Computed values

crystal; symmetry; system; method; remark; result; expt.
TaNi5; Cmmm, #65; (001) biaxial strain, ε = -2.25%; mBEEF; -; computed energy band gap 0.0 eV; -
TiGeO4; I-4m2; -2.4% biaxial strain in the (001) plane; rev-vdW-DF2; doubtful; m_e* 1.06 m_e; -
LiGaS2; I-42d, #122; -; rSCAN; -; mean atomic volume 20 Å³ per atom; LiGaS2 (Pna21): volume = 20.01 Å³/atom (diffraction)
ordered Hg0.6Zn0.4Se0.2Te0.8; R3m, #160; -; HSE06 hybrid DFT; -; m_e* 0.04 m_e; -
SeS; P1, #1; -; rVV10; doubtful: it relaxed to a cell whose proportions differ from the given one's by over 8%; frequency of the lowest Γ-point optical mode (negative values denote imaginary frequencies) 69.89 cm⁻¹; -
CaInO2Cl; C2/m; -; r2SCAN+D3(BJ)-ATM; -; E_f -2.4 eV/atom; -
YSc3C2S2; P3m1, #156; -; SCAN+rVV10; doubtful: it includes the strain energy of another functional's geometry; E_f -1.6 eV/atom; -
Ti3Se; R-3c, #167; -; optB88-vdW; -; density of states within about 0.2 eV of the Fermi energy 1.359 states/eV per atom; -